{"formula": "B25C6N25", "sg": "Pm, no. 6", "xc": "HSE06 hybrid DFT", "calculated lowest direct bandgap [eV]": 0.55, "calculated density [g/cm3]": 1.90, "energy above the convex hull of competing phases [meV/atom]": 28}
{"formula": "RbAg3Au2", "sg": "P6/mmm, no. 191", "xc": "r2SCAN meta-GGA", "net magnetization [Bohr magnetons per atom]": 0.00}
{"formula": "ZrTa2SnC2", "sg": "R-3m", "xc": "r2SCAN meta-GGA", "bulk modulus B [GPa]": 170}
{"formula": "NaRh5P3", "sg": "Pnma, no. 62", "xc": "r2SCAN meta-GGA", "bulk modulus B [GPa]": 187}
{"formula": "WNiPt", "sg": "Ama2, no. 40", "case": "neutral nickel vacancy, Ni-rich", "xc": "r2SCAN meta-GGA", "E_form [eV]": 1.81}
{"formula": "H8Si12C4O23F2", "sg": "P1, no. 1", "xc": "r2SCAN meta-GGA", "calculated density [g/cm3]": 2.17, "energy above the convex hull of competing phases [meV/atom]": 18, "crystal binding energy relative to isolated atoms [eV per atom]": 5.85}
{"formula": "Li3Cd2NbO6", "sg": "Fddd", "xc": "r2SCAN meta-GGA", "net magnetization [Bohr magnetons per atom]": 0.00}
{"formula": "La2NiC", "sg": "Cmcm, no. 63", "xc": "DFT-LDA", "volume per atom [Å^3/atom]": 20.1}
{"formula": "K2TaNbO6", "sg": "P-1, no. 2", "xc": "r2SCAN meta-GGA", "net magnetization [Bohr magnetons per atom]": 0.00}
{"formula": "KGd3O2NI3", "sg": "Fmmm, no. 69", "xc": "an estimate of Ce³⁺'s light (PBEsol ΔSCF and a learned potential's force constants)", "Ce(III) luminescence Stokes shift (est.) [eV]": 0.36, "predicted full width at half maximum of each of the two Ce³⁺ emission sub-bands at 300 K [meV]": 264}
{"formula": "RuBe2", "sg": "P-62m", "xc": "r2SCAN meta-GGA", "enthalpy of formation [eV per atom]": 0.02}
{"formula": "La2ScZrN4", "sg": "Pmma, no. 51", "xc": "r2SCAN meta-GGA", "volume per atom [Å^3/atom]": 14.4}
{"formula": "Be3AlN3", "sg": "R3m, no. 160", "case": "(11-26) surface", "xc": "r2SCAN meta-GGA", "remark": "may be polar", "γ_surf [J m⁻²]": 2.10}
{"formula": "KMo2O4F5", "sg": "Pmn2_1, no. 31", "xc": "HSE06+D3", "volume per atom [Å^3/atom]": 14.4}
{"formula": "Al2V3O8", "sg": "P4_32_12, no. 96", "xc": "r2SCAN meta-GGA", "net magnetization [Bohr magnetons per atom]": 0.00}
{"formula": "ScGaO3", "sg": "C2/m, no. 12", "xc": "HSE06 hybrid DFT", "calculated E_gap [eV]": 5.33}
{"formula": "Y3C2", "sg": "P-3m1, no. 164", "xc": "r2SCAN+rVV10", "volume per atom [Å^3/atom]": 21.0}
{"formula": "BeB2O4", "sg": "P1, no. 1", "xc": "r2SCAN meta-GGA", "bulk modulus B [GPa]": 243}
{"formula": "Ca5Al6O14", "sg": "Cmc2_1, no. 36", "xc": "HSE06 hybrid DFT", "calculated lowest direct bandgap [eV]": 6.00}
{"formula": "Al2SF4", "sg": "P4_2/n, no. 86", "xc": "r2SCAN meta-GGA", "volume per atom [Å^3/atom]": 12.4}
{"formula": "CaPb2MgO6", "sg": "Pmn2_1, no. 31", "xc": "r2SCAN meta-GGA", "calculated E_gap [eV]": 1.11}
{"formula": "Mg3Nb6O11", "sg": "P-3m1, no. 164", "xc": "r2SCAN0", "calculated E_gap [eV]": 2.16}
{"formula": "PtBi2", "sg": "P31m", "xc": "r2SCAN+D4", "volume per atom [Å^3/atom]": 26.2, "expt.": "PtBi2 (Pa-3): volume 25.09 Å³/atom (diffraction)"}
{"formula": "Hf2Os3Si", "sg": "P6_3/mmc, no. 194", "xc": "r2SCAN meta-GGA", "enthalpy of formation [eV per atom]": -0.55}
{"formula": "cubic double perovskite Sr2AlNbO6", "xc": "evGW0 from r2SCAN", "lowest direct quasiparticle bandgap at the evGW₀ level [eV]": 5.41}
{"formula": "K2BiNbO6", "sg": "Fm-3m, no. 225", "xc": "r2SCAN meta-GGA", "volume per atom [Å^3/atom]": 13.5}
{"formula": "Cu4SiS4", "sg": "Pnma, no. 62", "xc": "r2SCAN meta-GGA", "enthalpy of formation [eV per atom]": -0.41}
{"formula": "ErY2CuO6", "sg": "C2/m, no. 12", "xc": "r2SCAN meta-GGA", "volume per atom [Å^3/atom]": 13.5}
{"formula": "Zr2TeO6", "sg": "P2_1/c, no. 14", "xc": "r2SCAN meta-GGA", "calculated density [g/cm3]": 5.90, "energy above the convex hull of competing phases [meV/atom]": 27, "crystal binding energy relative to isolated atoms [eV per atom]": 6.24}
{"formula": "GdAgCd10O8S4", "sg": "P1", "xc": "HSE06 hybrid DFT", "calculated E_gap [eV]": 1.42}
{"formula": "Hf3Ge2SiO12", "sg": "C2/c, no. 15", "xc": "r2SCAN meta-GGA", "net magnetization [Bohr magnetons per atom]": 0.00}
{"formula": "TiV4WAg2", "sg": "P4/nmm, no. 129", "xc": "r2SCAN meta-GGA", "enthalpy of formation [eV per atom]": -0.02}